First-principles data

C3NNb2Ti2 [No. 139]
functional: DFT (LDA)
ρ_calc: 6.741 g cm⁻³
mean nearest-neighbour distance: 2.151 Å
unit cell dimension a: 4.338 Å
c lattice constant: 8.681 Å
average distance from N to its 6 nearest neighbors: 2.186 Å
average distance from C to its 6 nearest neighbors: 2.164 Å

ordered W0.5Mo0.5Se2 [No. 187], neutral Mo antisite on the W site (Mo(W)), periodic cell with 24 atoms
functional: PBE0
theoretical maximum gap around the Fermi energy: 2.000 eV
theoretical energy gap between occupied and unoccupied states: 2.000 eV
measured: W0.5Mo0.5Se2 (monolayer, P63/mmc): optical gap = 1.57 eV (monolayer, 300 K, photoluminescence)

Al2MnNi [No. 123], (110) facet, 4.0 Å thick film
functional: DFT (LDA)
density of states within about 0.2 eV of the Fermi energy: 0.834 states/eV per atom
spin polarisation of the electronic states near the Fermi level: -32.73 %
maximum spin magnetic moment on a single atom: 2.950 μ_B

PtSeSn [No. 198]
functional: DFT (PBEsol)
remark: doubtful: it includes the strain energy of another functional's geometry
formation energy: -0.59 eV per atom

ordered Cd0.5Zn0.5Te0.75Se0.25 [No. 160]
functional: DFT (LDA)
remark: doubtful: the cell and its end members may not have kept one structure
ΔE_mix vs. R3m CdZnTe2 and R3m CdZnSe2: 33.41 meV atom⁻¹

Ca2GaSn [No. 38], (010) facet, 6.8 Å thick film
functional: DFT (PBEsol)
vacuum work function: 3.41 eV

MgZnSSe [P3m1], neutral S vacancy, 36-atom cell
functional: DFT (PBE)
theoretical maximum gap around the Fermi energy: 1.553 eV
theoretical energy gap between occupied and unoccupied states: 1.553 eV

Ta2O5 (tantalum pentoxide) [No. 65], (010) facet, 13.1 Å thick film
functional: DFT (PBEsol)
remark: doubtful: it includes the strain energy of another functional's geometry
surface energy per unit area: 0.78 J m-2